crystal; symmetry; case; method; remark; ionization energy [eV]; experiment
PbSO3; P21/m; (010) surface, 8.0 Å film; r²SCAN+rVV10; -; 6.19; -
HgZnS2; P3m1; (11-20) surface, 7.9 Å film; HSE06@PBE; -; 6.59; -
tetragonal GaPO₄(100) surface; I4̄, No. 82; d_slab = 9.9 Å; DFT (PBEsol); -; 8.52; -
trigonal GaAl₂P₃(112̄0) surface; P3m1, No. 156; d_slab = 5.8 Å; r2SCAN meta-GGA; -; 5.77; -
trigonal HgZnSSe(112̄0) surface; P3m1, No. 156; d_slab = 4.1 Å; r2SCAN meta-GGA; -; 6.20; -
monoclinic NbOBrI; C2, No. 5; freestanding sheet, 1-layer slab; HSE06 hybrid DFT; -; 6.09; -
trigonal Pb₂SSe(112̄0) surface; P3m1, No. 156; d_slab = 4.2 Å; DFT-LDA; -; 4.99; -
rhombohedral B₂NP(112̄0) surface; R3m, No. 160; d_slab = 8.7 Å; HSE06 hybrid DFT; -; 5.36; -
MgCdZnTe3; P3m1; (11-20) surface, 6.8 Å film; PBE+D3; -; 5.41; -
hessite (Ag₂Te); -; (010) face, d_slab = 9.1 Å; DFT (PBE); -; 4.72; -
orthorhombic CdHgS₂(100) surface; Pmn2₁, No. 31; d_slab = 6.2 Å; HSE06@PBE; -; 6.55; -
trigonal Sn₂SiGe₃(112̄0) surface; P3m1, No. 156; d_slab = 6.3 Å, hydrogen termination; DFT (PBEsol); -; 4.64; -
In3AlGa2S3Se3; Cm; sheet, 3 layers; PBE0@PBE; doubtful: differences from other cells or methods may come from unequal k-meshes, smearings or other settings; 5.97; -
CsGaS₂-mC16(001) surface; C2/c, No. 15; d_slab = 13.8 Å; HSE06 hybrid DFT; -; 5.94; -
monoclinic WMoS₂Te₂; Cm, No. 8; freestanding sheet, 3L; HSE06@PBE; -; 5.05; -
Al2Se3; Cc; (010) surface, 6.7 Å film; PBE0@PBE; -; 6.80; -
tetragonal Cu₂S(001) surface; P4₃2₁2, No. 96; d_slab = 7.8 Å; r2SCAN meta-GGA; -; 4.69; -
Cd5SeTe4; R3m; (11-20) surface, 9.1 Å film; DFT (PBEsol); -; 5.36; -
rhombohedral MgGeN₂(112̄0) surface; R3m, No. 160; d_slab = 6.4 Å; DFT-LDA; -; 5.32; -
monoclinic BiSb₃Te₆; Pm, No. 6; freestanding sheet, 1-layer slab; HSE06 hybrid DFT; -; 5.26; -
TiNiSi; F-43m; (110) surface, 3.9 Å film; DFT (PBEsol); -; 4.16; -
orthorhombic BiSeI(010) surface; Pnma, No. 62; d_slab = 8.4 Å; HSE06 hybrid DFT; -; 6.32; "BiSeI (Pnma): ionisation energy = 6.3 eV (approximate; BiOI contamination observed on sample surface)"
C; -; Si substituting for C in a sheet, 1 in 32; DFT (PBEsol); doubtful; 4.32; -
monoclinic Al₂GeSiO₇(010) surface; Cm, No. 8; d_slab = 11.8 Å; PBE0@PBE; -; 8.82; -
WMoTeS₃; -; freestanding sheet; optB88-vdW; doubtful; 4.94; -
trigonal SnSi₅(112̄0) surface; P3m1, No. 156; d_slab = 4.0 Å, hydrogen termination; DFT-LDA; -; 5.17; -
baddeleyite-type TiO2; P21/c; (001) surface, 7.4 Å film; DFT (PBE); -; 7.68; TiO2 (P42/mnm): ionisation energy = 7.36 eV (single crystal, (001) face, photoelectron spectroscopy)
hexagonal BaAgAs(112̄0) surface; P6₃/mmc, No. 194; d_slab = 9.1 Å; WC; -; 3.15; -
InAlN2; Pmc21; (010) surface, 17.4 Å film; PBE0@PBE; -; 6.34; -
2H-MoTe₂; P6₃/mmc, No. 194; freestanding sheet, 1-layer slab; HSE06@PBE; -; 4.90; MoTe2 (P63/mmc): ionisation energy = 4.9 eV ((0001) face, photoemission)
ZnTe; -; (110) thin film, ca. 9 Å thick; HSE06@PBE; -; 5.73; -
rhombohedral Hg₅S₃Se₂(112̄0) surface; R3m, No. 160; d_slab = 8.5 Å; DFT (PBEsol); -; 5.46; -